According to PW91, awaruite (FeNi3) has a density of electronic states g(E) within roughly 0.4 eV on either side of the Fermi level of 0.941 states/eV per atom, a spin polarisation near the Fermi level of -59.55 % and a largest local magnetic moment (spin contribution) of 2.859 μB. As measured, it has an ordered moment of 2.97 μB (for Fe, neutron diffraction). At the DFT (PBEsol) level, N_O in rutile GeO2 (P42/mnm, no. 136) (-2% biaxial strain in the (001) plane, 1/16 doping) (remark: doubtful) shows a largest local magnetic moment (spin contribution) of 0.588 μB. At the r²SCAN+rVV10 level, AlGa2In3N6 (P3m1, no. 156) shows a computed widest band gap in the vicinity of the Fermi level of 0.512 eV and a computed electronic gap between occupied and empty levels of 0.512 eV. According to DFT (r2SCAN), a 2D sheet of MoNbS4 (Cm, no. 8) (1L) (remark: doubtful: it includes the strain energy of another functional's geometry) has a heat of formation of -1.08 eV per atom. According to SevenNet-l3i5 (machine-learned potential), neutral H_i in Pt2Si (I4/mmm, no. 139) (Si-rich limit, 24-atom supercell) (remark: doubtful) has a defect formation enthalpy ΔH_f of 1.41 eV. At the DFT (r2SCAN) level, the (010) face of TiSi (Cmmm, no. 65) (slab thickness = 8.3 Å) shows a mean NN distance of 2.630 Å, a slab thickness d between the centres of the outermost atoms of 6.203 Å and a separation of the closest pair of atoms of 2.629 Å. According to DFT (r2SCAN), Ni6As2P (P-6, no. 174) (remark: doubtful: it includes the strain energy of another functional's geometry) has a heat of formation of -0.32 eV per atom. According to HSE06@PBE, a 2D sheet of ordered In0.5Ga0.5S (R3m, no. 160) (number of layers: 4) has a computed lowest direct bandgap of 1.590 eV. According to DFT (r2SCAN), neutral Va_C (next to 2 Hf and 4 Ti) in Ti3Hf3C2N4 (Cm, no. 8) (36-atom supercell) has a mean radial shift ⟨Δr⟩ of the defect's first neighbours (negative if inward) of 0.137 Å and a largest displacement magnitude among host-lattice atoms of 0.222 Å. According to PET-OMat-S+D3(BJ) (machine-learned potential), the (11-20) face of ordered Ga0.5Al0.5P (R3m, no. 160) (slab thickness = 5.8 Å) has a γ_surf of 1.13 J m-2. At the SevenNet-0+D3(BJ) (machine-learned potential) level, ordered In0.75Ga0.25Se (Pm, no. 6) shows a heat of formation of -0.51 eV per atom. At the vdW-DF level, Ta_Cr in CrSi2 (I4/mmm, no. 139) (1 out of 9) shows a density of electronic states g(E) within roughly 0.4 eV on either side of the Fermi level of 0.217 states/eV per atom.